Calculated properties

Within r2SCAN+D3(BJ), scandium iodide (R3̄) (+1.5% biaxial strain parallel to (0001)) is found to have a lattice parameter along the a axis of 7.298 Å, a unit cell dimension c of 20.40 Å, a density of 4.507 g/cm³, a mean NN distance of 2.891 Å, a shortest bond length from I to its first coordination sphere of 2.891 Å and a longest I bond length in the first coordination shell of 2.892 Å. Experimentally, unstrained ScI3 (BiI3 type, R-3) has a = 7.149, c = 20.401 Å. Experimentally, unstrained ScI3 (R-3) has a density of 4.7 g/cm³. Within r2SCAN, ordered HgSe₀.₇₅S₀.₂₅ (Amm2) (-1.5% uniaxial strain parallel to [010]) is found to have a lattice parameter along the a axis of 4.361 Å, a b-axis lattice constant of 10.47 Å, a unit cell dimension c of 10.51 Å, a density of 7.414 g/cm³, a mean NN distance of 2.602 Å and a shortest bond length from S to its first coordination sphere of 2.544 Å. copper selenite (P1̄) was studied in rVV10 (remark: not the ground state; doubtful), where its lattice parameter along the a axis equals 3.835 Å. NbSi2 (Cmcm) was studied in r2SCAN, where its lattice parameter along the a axis equals 3.542 Å, its b-axis lattice constant equals 14.26 Å, its unit cell dimension c equals 3.568 Å, its density equals 5.496 g/cm³ and its mean NN distance equals 2.516 Å. When NbSi2 (C40, P6222) is measured, the density is 5.54 g/cm³. Within r2SCAN, AlGaInP₃ (P3m1) (+1% biaxial strain parallel to (0001)) is found to have a lattice parameter along the a axis of 4.000 Å, a unit cell dimension c of 9.703 Å, a density of 3.759 g/cm³, a mean NN distance of 2.396 Å, a shortest bond length from In to its first coordination sphere of 2.501 Å and a longest In bond length in the first coordination shell of 2.550 Å. Na₃H₂F (Immm) (at a pressure of 1.5 GPa) was studied in r2SCAN, where its lattice parameter along the a axis equals 3.288 Å, its b-axis lattice constant equals 4.639 Å, its unit cell dimension c equals 9.878 Å, its density equals 1.983 g/cm³, its mean NN distance equals 2.310 Å and its ⟨d⟩ from the Na site to its 6 NNs equals 2.324 Å. Within r2SCAN, AlB₃N₄ (P4̄m2) (+1.2% biaxial strain parallel to (001)) is found to have a lattice parameter along the a axis of 2.703 Å, a unit cell dimension c of 7.718 Å, a density of 3.401 g/cm³, a mean NN distance of 1.637 Å, a shortest bond length from Al to its first coordination sphere of 1.819 Å and a longest Al bond length in the first coordination shell of 1.819 Å. Within r2SCAN, PdRuTi₄ (P4/mmm) (-3% biaxial strain parallel to (001)) is found to have a lattice parameter along the a axis of 2.986 Å, a unit cell dimension c of 10.20 Å, a density of 7.281 g/cm³, a mean NN distance of 2.677 Å, a shortest bond length from Ru to its first coordination sphere of 2.622 Å and a longest Ru bond length in the first coordination shell of 2.622 Å. Ca2Au (Cmce) (+1% uniaxial strain along [100]) was studied in r2SCAN, where its lattice parameter along the a axis equals 4.480 Å, its b-axis lattice constant equals 7.030 Å, its unit cell dimension c equals 12.95 Å, its density equals 4.512 g/cm³, its mean NN distance equals 2.921 Å and its shortest bond length from Ca to its first coordination sphere equals 2.921 Å. strontium selenate (I4₁/a) was studied in r2SCAN, where its lattice parameter along the a axis equals 5.237 Å, its unit cell dimension c equals 12.18 Å, its density equals 4.585 g/cm³, its mean NN distance equals 1.806 Å, its shortest bond length from Se to its first coordination sphere equals 1.647 Å and its longest Se bond length in the first coordination shell equals 1.647 Å. In the lab, SrSeO4 (monoclinic, P21/c) shows a density of 4.23 g/cm³. Within r2SCAN, Ag4S3O3 (P1) (-2% biaxial strain in the (100) plane) is found to have a lattice parameter along the a axis of 4.363 Å, a b-axis lattice constant of 5.823 Å, a unit cell dimension c of 7.181 Å, a density of 5.710 g/cm³, a mean NN distance of 2.112 Å and a shortest bond length from Ag to its first coordination sphere of 1.988 Å. Zr3S2Se4 (P-3m1) (-2% biaxial strain in the (0001) plane) was studied in r2SCAN+D3(BJ), where its lattice parameter along the a axis equals 3.674 Å, its unit cell dimension c equals 18.34 Å, its density equals 5.063 g/cm³, its mean NN distance equals 2.632 Å, its shortest bond length from S to its first coordination sphere equals 2.563 Å and its longest S bond length in the first coordination shell equals 2.563 Å. HgNO2 (P21/c) was studied in r2SCAN+D3(BJ), where its lattice parameter along the a axis equals 4.261 Å, its b-axis lattice constant equals 10.70 Å, its unit cell dimension c equals 6.151 Å, its density equals 6.167 g/cm³, its mean NN distance equals 1.496 Å and its angle between the a and c axes of the conventional cell equals 108.8 deg. ZnTiN2 (I-42d) was studied in r2SCAN, where its lattice parameter along the a axis equals 4.583 Å, its unit cell dimension c equals 9.142 Å, its density equals 4.886 g/cm³ and its mean NN distance equals 1.955 Å. C₅N₄ (R3c) (at a pressure of 0.5 GPa) was studied in HSE06+D3, where its lattice parameter along the a axis equals 8.798 Å, its unit cell dimension c equals 11.43 Å, its density equals 1.510 g/cm³, its mean NN distance equals 1.184 Å, its shortest bond length from C to its first coordination sphere equals 1.147 Å and its longest C bond length in the first coordination shell equals 1.477 Å. Experimentally, C5N4 (R3c) at ambient pressure has a = 9.062, c = 11.625 Å. Al₂PtRu (P4/mmm) was studied in PBEsol, where its lattice parameter along the a axis equals 4.169 Å, its unit cell dimension c equals 3.113 Å, its density equals 10.74 g/cm³ and its mean NN distance equals 2.602 Å. NiPtNb₂ (I4/mmm) was studied in r2SCAN, where its lattice parameter along the a axis equals 3.881 Å, its unit cell dimension c equals 8.054 Å, its density equals 12.04 g/cm³ and its mean NN distance equals 2.744 Å. Within r2SCAN, ZnNb₂Hf₂ (I4/mmm) is found to have a lattice parameter along the a axis of 3.353 Å, a unit cell dimension c of 16.70 Å, a density of 10.76 g/cm³ and a mean NN distance of 2.856 Å. Within r2SCAN, SnCoLa₃ (Pm3̄m) (+0.8% biaxial strain parallel to (111)) is found to have a lattice parameter along the a axis of 5.304 Å, a density of 6.616 g/cm³, a mean NN distance of 2.868 Å, a shortest bond length from La to its first coordination sphere of 2.652 Å, a longest La bond length in the first coordination shell of 2.652 Å and a (111) out-of-plane strain of -0.475 %. Within r2SCAN, Rb2HfBr4I2 (C2/m) (+1.2% uniaxial strain along [010]) is found to have a lattice parameter along the a axis of 13.69 Å, a b-axis lattice constant of 7.809 Å, a unit cell dimension c of 7.814 Å, a density of 4.435 g/cm³, a mean NN distance of 2.898 Å and a shortest bond length from I to its first coordination sphere of 2.870 Å. Within r2SCAN, ordered PbS₀.₅Se₀.₅ (I4₁/amd) is found to have a lattice parameter along the a axis of 6.083 Å, a unit cell dimension c of 12.14 Å, a density of 7.766 g/cm³ and a mean NN distance of 2.983 Å. Ru₂SrGeP (I4mm) was studied in r2SCAN, where its lattice parameter along the a axis equals 4.169 Å, its unit cell dimension c equals 10.62 Å, its density equals 7.077 g/cm³, its mean NN distance equals 2.534 Å and its mean nearest-neighbour (NN) distance of phosphorus for a coordination number of 4 equals 2.311 Å. Within r2SCAN, BiVO₅ (C2/c) (+0.75% biaxial strain parallel to (001)) is found to have a lattice parameter along the a axis of 7.302 Å, a b-axis lattice constant of 8.983 Å, a unit cell dimension c of 7.479 Å, a density of 5.079 g/cm³, a mean NN distance of 1.804 Å and a shortest bond length from Bi to its first coordination sphere of 2.046 Å. beta-sodium disulfide (P6₃/mmc) was studied in PBEsol, where its lattice parameter along the a axis equals 4.456 Å, its unit cell dimension c equals 10.04 Å, its density equals 2.119 g/cm³, its mean NN distance equals 2.512 Å, its shortest bond length from S to its first coordination sphere equals 2.158 Å and its longest S bond length in the first coordination shell equals 2.158 Å. Measurements on it find a = 4.494, c = 10.228 Å (β, Li2O2 type, X-ray diffraction) and a density of 2.05 g/cm³ (β, Li2O2 type). Within r2SCAN, NiCoGe₄ (R3̄m) (at a pressure of 5 GPa) is found to have a lattice parameter along the a axis of 3.932 Å, a unit cell dimension c of 19.29 Å, a density of 7.870 g/cm³, a mean NN distance of 2.393 Å, a shortest bond length from Co to its first coordination sphere of 2.381 Å and a longest Co bond length in the first coordination shell of 2.399 Å. Within HSE06, magnesium sesquicarbide (C2/m) (-1.5% biaxial strain parallel to (100)) is found to have a lattice parameter along the a axis of 4.852 Å, a b-axis lattice constant of 4.596 Å, a unit cell dimension c of 4.932 Å, a density of 2.637 g/cm³, a mean NN distance of 1.680 Å and a shortest bond length from C to its first coordination sphere of 1.317 Å. In experiments on Mg2C3 (C2/m), a = 4.831, b = 4.7 Å (synchrotron powder X-ray diffraction, on the paper's own axes). In experiments on unstrained Mg2C3 (β, monoclinic, C2/m), the density is 2.58 g/cm³. ordered K₀.₂₅Rb₀.₇₅SrBi (I4mm) was studied in HSE06, where its lattice parameter along the a axis equals 8.104 Å, its unit cell dimension c equals 17.46 Å, its density equals 4.292 g/cm³, its mean NN distance equals 3.480 Å and its mean nearest-neighbour (NN) distance of bismuth for a coordination number of 5 equals 3.443 Å. InAlSTe (Pm) (-0.5% biaxial strain in the (001) plane) was studied in PBEsol, where its lattice parameter along the a axis equals 4.665 Å, its b-axis lattice constant equals 4.019 Å, its unit cell dimension c equals 10.80 Å, its density equals 4.943 g/cm³, its mean NN distance equals 2.546 Å and its shortest bond length from Al to its first coordination sphere equals 2.305 Å. Within r2SCAN, chalcopyrite Ga₀.₅Al₀.₅P (+1.5% biaxial strain parallel to (001)) is found to have a lattice parameter along the a axis of 5.543 Å, a unit cell dimension c of 10.78 Å, a density of 3.183 g/cm³, a mean NN distance of 2.378 Å, a shortest bond length from Al to its first coordination sphere of 2.378 Å and a longest Al bond length in the first coordination shell of 2.378 Å. barium nitride hydride (P3̄m1) was studied in r2SCAN, where its lattice parameter along the a axis equals 3.915 Å, its unit cell dimension c equals 6.943 Å, its density equals 5.219 g/cm³ and its mean NN distance equals 2.792 Å. Co2RhNi3Mg6 (Immm) (-2% biaxial strain in the (001) plane) was studied in r2SCAN, where its lattice parameter along the a axis equals 4.179 Å, its b-axis lattice constant equals 5.912 Å, its unit cell dimension c equals 12.94 Å, its density equals 5.636 g/cm³, its mean NN distance equals 2.555 Å and its shortest bond length from Mg to its first coordination sphere equals 2.545 Å. Within r2SCAN, YLaO₂ (R3̄m) (at a pressure of 4.5 GPa) is found to have a lattice parameter along the a axis of 3.787 Å, a unit cell dimension c of 19.35 Å, a density of 5.387 g/cm³, a mean NN distance of 2.223 Å, a shortest bond length from Y to its first coordination sphere of 2.153 Å and a longest Y bond length in the first coordination shell of 2.153 Å.